First-principles data

compound  space group  system  measured  method  remark  result
TaNb3N4Br4  P3m1  -  -  LDA  -  computed E$_{gap}$ 0.00 eV
F3 Ga1  R$\bar{3}$c  -  volume = 11.77 Å³/atom (293 K, diffraction)  PBE  -  atomic volume 12.5 Å³/atom
HfSiC2  P3m1  (11-20) surface, 8.3 Å film  -  r²SCAN  -  E$_{vac}$ − E$_{VBM}$ 4.07 eV
O2 Ti1  Pnma  -  O2 Ti1 (rutile, P42/mnm): density = 4.28 g/cm³  PBE  -  unit-cell parameter a 5.985 Å; b 3.775 Å; unit-cell parameter c 9.062 Å; mass density 2.591 g/cm3; mean nearest-neighbour (NN) spacing 1.843 Å; minimum atomic pair distance r$_{min}$ 1.787 Å
4H-SnS2  P63mc  -  band gap = 2.22 eV (4-layer polytype, optical absorption)  HSE06@PBE  -  computed E$_{gap}$ 1.91 eV
C4 Nb1 Ta3  Cmmm  neutral Ta-site vacancy (site 1 of 2), simulation box of 32 atoms  -  optB88-vdW  -  density of states within about 0.4 eV of the Fermi energy 0.309 states/eV per atom
rutile MoO2  P42/mnm  (100) surface, 11.7 Å film  -  PBE  -  mean nearest-neighbour (NN) spacing 1.978 Å; film thickness (nucleus to nucleus) 11.37 Å; minimum atomic pair distance r$_{min}$ 1.921 Å
C2 Nb1 W1  P4/mmm  -  -  PBE  -  computed E$_{gap}$ 0.00 eV
As1 Ga5 Sb4  I$\bar{4}$m2  -  -  PET-MAD-S 1.6 (machine-learned potential)  without LO-TO splitting  highest-frequency Γ mode without LO–TO splitting 247 cm^-1
Cu1 O1  P4$_{2}$/mmc  (101) slab, film 5.1 angstroms in thickness  -  PBE  -  specific surface energy 0.49 J m⁻²
Ti  -  slab model of the (0001) surface, about 12 Å thick, with zirconium in place of the outermost titanium  -  PBE  -  density of states within about 0.2 eV of the Fermi energy 0.879 states/eV per atom
La1 Sb1 Te1  P4/nmm  Pb incorporated on the Sb sublattice, 1-in-8 replacement  -  PET-OMat-S (machine-learned potential)  -  substitution energy E$_{sub}$ 0.55 eV
C2 Si1 W1  P6$_{3}$mc  (11$\bar{2}$0) slab, film 7.7 angstroms in thickness  -  PBEsol  -  mean nearest-neighbour (NN) spacing 1.893 Å; film thickness (nucleus to nucleus) 6.383 Å; minimum atomic pair distance r$_{min}$ 1.806 Å
rock-salt SrO  Fm-3m  (110) surface, 7.2 Å film  -  LDA  -  specific surface energy 1.32 J m⁻²
In2Au3Sb5  R3m  (11-20) surface, 6.7 Å film  -  r²SCAN  doubtful  density of states within about 0.2 eV of the Fermi energy 0.245 states/eV per atom
Cs1 Rb1 Se4 Te1  Cm  -  -  PBEsol  -  average electron effective mass 0.40 mₑ
In2AlP2Sb  Imm2  -  -  PBEsol  -  longitudinal wave velocity of the polycrystalline aggregate 4.724 km/s; transverse acoustic velocity v$_{T}$ in polycrystalline form 2.573 km/s; Debye temperature from elastic constants 286.9 K
Ga1 In2 S3 Se1  P3m1  -  -  rev-vdW-DF2  -  density of states within about 0.2 eV of the Fermi energy 0.432 states/eV per atom
thortveitite (Sc$_{2}$Si$_{2}$O$_{7}$)  -  Hf incorporated on the Sc sublattice, 1-in-6 replacement  -  PBEsol  doubtful  net spin magnetisation per cell 0.410 μ_B; highest spin magnetic moment among all atomic sites 0.094 μ_B
In1 O3 W1  Pm$\bar{3}$m  -  -  PBEsol  -  atomic volume 12.4 Å³/atom
Pd1 Pt1 S2  -  slab model of the (100) surface, ~9 Å thick ({101} of the parent tetragonal lattice)  -  PBE  -  unit-cell parameter a 3.536 Å; b 7.082 Å; mean nearest-neighbour (NN) spacing 2.297 Å; vertical height h between the lowest and highest atoms 7.479 Å
Al1 Co1  P$\bar{6}$m2  (11$\bar{2}$0) slab, film 6.8 angstroms in thickness  -  PBEsol  -  workfunction 4.26 eV
As1 Co1  Pnma  (001) slab, film 8.8 angstroms in thickness  -  PBE  -  specific surface energy 1.08 J m⁻²
Cd3 Se1 Te2  Imm2  (100) slab, film 9.0 angstroms in thickness  -  WC  doubtful: it includes the strain energy of another functional's geometry  specific surface energy 0.29 J m⁻²